Computed values

At the r²SCAN level, La₃AuGa₂ (P4/mmm) (ε_biax = -2.25% in the (001) plane) shows a lattice constant a of 3.616 Å, a lattice constant c of 12.11 Å, a density of 7.895 g/cm³, a mean distance to the nearest neighbour of 3.244 Å, a shortest distance from Ga to its first shell of neighbours of 3.229 Å and a longest distance from Ga to its first shell of neighbours of 3.289 Å.

At the HSE06 level, Ga₂Al₃P₂Sb₃ (R3m) (at 1.5 gigapascals) shows a lattice constant a of 4.120 Å, a lattice constant c of 50.81 Å, a density of 4.320 g/cm³ and a mean distance to the nearest neighbour of 2.469 Å.

At the r²SCAN level, ZnTiO3 (Cmc21) (-1.5% uniaxial strain along [010]) shows a lattice constant a of 3.026 Å, a lattice constant b of 13.50 Å, a lattice constant c of 5.121 Å, a density of 5.120 g/cm³, a mean distance to the nearest neighbour of 1.887 Å and a shortest distance from O to its first shell of neighbours of 1.835 Å. When unstrained ZnTiO3 (R-3) is measured, the density is 5.16 g/cm³.

At the PBEsol level, Ti3CuAl2 (P4/mmm) shows a lattice constant a of 2.788 Å, a lattice constant c of 11.62 Å, a density of 4.800 g/cm³ and a mean distance to the nearest neighbour of 2.728 Å.

According to HSE06, Y2Sc2InN5 (Immm) has a lattice constant a of 3.312 Å, a lattice constant b of 4.693 Å, a lattice constant c of 16.57 Å, a density of 5.834 g/cm³ and a mean distance to the nearest neighbour of 2.300 Å.

According to r²SCAN, ordered Mg₀.₅Zn₀.₅O (P4̄m2) (at 10 gigapascals) has a lattice constant a of 3.183 Å, a lattice constant c of 4.381 Å, a density of 4.553 g/cm³, a mean distance to the nearest neighbour of 1.926 Å, a shortest distance from O to its first shell of neighbours of 1.920 Å and a longest distance from O to its first shell of neighbours of 1.944 Å.

At the PBEsol level, VFeSb (F4̄3m) shows a lattice constant a of 5.722 Å, a density of 8.102 g/cm³ and a mean distance to the nearest neighbour of 2.478 Å. In experiments on VFeSb (F-43m), a = 5.82 Å (powder).

At the r2SCAN+D3(BJ) level, CdSn3O4 (Amm2) (+1% biaxial strain in the (001) plane) shows a lattice constant a of 3.907 Å, a lattice constant b of 7.545 Å, a lattice constant c of 9.271 Å, a density of 6.473 g/cm³, a mean distance to the nearest neighbour of 2.173 Å and a shortest distance from Cd to its first shell of neighbours of 2.240 Å.